When Sc2S2Te in Immm, No. 71 is calculated with r2SCAN, the hole effective mass (harmonic mean over directions) is 0.292 m₀.
We ran r2SCAN on CsYHgBr6 in P312, No. 149 (at 1 GPa) and found that its unit-cell parameter a is 7.330 Å, its cell length c is 7.301 Å, its crystal density is 4.408 g cm⁻³ and its average distance from each atom to its closest neighbor is 2.877 Å.
When RbF2 in I4/mmm, No. 139 (+1% uniaxial strain along [100]) is calculated with r2SCAN, the lowest zone-center optical phonon frequency (negative if imaginary) is 94.53 cm^-1.
We ran LDA on CaNi2AgZn2 in P-3m1, No. 164 (remark: without LO-TO splitting) and found that its highest optical phonon frequency at Γ is 240 cm^-1.
When Cd2Cu2SiGe in P-6m2 is calculated with PBEsol, the bulk modulus B0 is 87 GPa.
When layered hexagonal MgMoN2 (+4.5% shear strain between [0001] and [11-20]) is calculated with PBEsol (remark: without LO-TO splitting), the highest optical phonon frequency at Γ is 791 cm^-1.
We ran PBEsol on CdHgZn2S4 in P-42m, No. 111 (remark: doubtful) and found that its ε∞ (isotropic average) is 7.200 and its isotropically averaged refractive index n(λ → ∞) is 2.683.
When Ba4MgTe5 in R-3m, No. 166 is calculated with HSE06, the lowest zone-center optical phonon frequency (negative if imaginary) is 32.32 cm^-1.
We ran HISS on SrTiO3 in R-3 (+3% biaxial strain in the (10-10) plane) and found that its computed minimum direct band gap is 6.060 eV. In experiments on unstrained SrTiO3 (cubic perovskite, Pm-3m), the smallest direct gap is 3.75 eV.
When indium monosulfide in Fmm2, No. 42 is calculated with vdW-DF3-opt2 (remark: without LO-TO splitting), the highest optical phonon frequency at Γ is 285 cm^-1. As measured, InS (Pnnm) has a highest zone-centre phonon of 317.6 cm⁻¹ (single crystal, 300 K, Raman scattering).
When CrAl4 in Im-3m, No. 229 is calculated with vdW-DF3-opt1, the polycrystalline shear modulus in the Voigt-Reuss-Hill approximation is 68.63 GPa, the Young's modulus (Voigt–Reuss–Hill average) is 164.7 GPa, the second-order elastic constant C11 is 195.8 GPa, the second-order elastic constant C12 is 39.29 GPa, the second-order elastic constant C44 is 62.88 GPa and the maximum zone-centre vibrational frequency of the computational cell is 418.3 cm^-1.
When RuSbAs in Pmn21, No. 31 is calculated with r2SCAN, the lowest zone-center optical phonon frequency (negative if imaginary) is 98.88 cm^-1.
When BaCd2O3 in Immm, No. 71 is calculated with MACE-MPA-0 (machine-learned potential), the enthalpy of formation is -1.58 eV per atom.
When MgAu2SnTe4 in I-4, No. 82 is calculated with HSE06, the computed E_gap is 0.34 eV.
We ran r2SCAN on Zn2C3 in C2/m and found that its mean atomic volume is 11.6 A^3/atom.
When ZrZnIn in P63/mmc is calculated with PBEsol, the mean atomic volume is 19.0 A^3/atom.